First-principles data

Formula, Space group, System, experimental value, Theory, Remark, Result
WSSe, "R3m, rhombohedral", at a pressure of 2 GPa, -, PBE+D3(BJ), -, lowest optical phonon at the zone centre (negative if imaginary) 204.6 cm⁻¹; mean electronic relative permittivity 13.21; long-wavelength refractive index (mean over directions) 3.635
PbSi₂C₃, "P6₃mc, hexagonal", (11-20) plane strained biaxially by -1.5%, -, GGA-PBEsol, -, volume 12.4 Å³ per atom
InSc₂YN₄, "I4/mmm, tetragonal", +2.25% uniaxial deformation along [100], -, GGA-PBEsol, without LO-TO splitting, top optical phonon 550 cm⁻¹
CuZnAs, F-43m, +1% biaxial strain in the (001) plane, -, GGA-PBEsol, -, volume 16.4 Å³ per atom
L10 FeNi, -, -, "FeNi (alloy, Fm-3m): saturation moment per atom = 1.64 μB (magnetic induction)", r²SCAN, -, net moment 1.76 μB per atom
In₄SbAs₂P, "P-42m, tetragonal", (110) plane strained biaxially by -3%, -, GGA-PBEsol, -, strain normal to the (110) plane 2.505 %
α-Ga₄GeO₈, -, -, volume = 10.84 Å³/atom (diffraction), GFN1-xTB (tight binding), -, volume 11.5 Å³ per atom
ScInN₂, "P3m1, trigonal", -, -, vdW-DF2, doubtful: it includes the strain energy of another functional's geometry, energy of formation -0.86 eV per atom
Zr₃EuO₄F₆, "Fm-3m, cubic", -, -, PBE+U, -, volume 12.0 Å³ per atom
Ag₂Mg, "P6₃/mmc, hexagonal", -, -, LAK, doubtful: it includes the strain energy of another functional's geometry, energy relative to the C2/m structure 85.86 meV/atom
NbTaLi₂O₆, "R-3, rhombohedral", -, -, HSE06@PBE, -, computed band gap 4.91 eV
TaVO5, I4mm, -, -, GGA-PBEsol, -, energy of formation -2.43 eV per atom
BaPbHf2O6, Pmm2, +2.4% uniaxial strain along [001], -, SCAN, doubtful, hole mass (harmonic mean over directions) 1.841 m_e
Pt₈MoHf, "P-1, triclinic", -, -, vdW-DF, -, volume 16.6 Å³ per atom
CSi₁₃, "R3, rhombohedral", -, -, SCAN, -, hole mass (harmonic mean over directions) 0.303 m_e
Mo2SeS3, -, "sheet, +0.8% biaxial strain in its plane", -, CHGNet 0.3.0 (machine-learned potential), -, lowest optical phonon at the zone centre (negative if imaginary) 117.5 cm⁻¹